Simulation summary

When an atomically thin sheet of GeBiSbTe4 (#160) (2 layers) is calculated with LDA (remark: doubtful: it includes the strain energy of another functional's geometry), the cleaving energy is 0.28 J/m^2.

We ran r²SCAN on CdBiS2Br (#12) and found that its volume is 25.4 A^3/atom. Measurements on it find a volume of 24.94 Å³/atom (293 K, diffraction).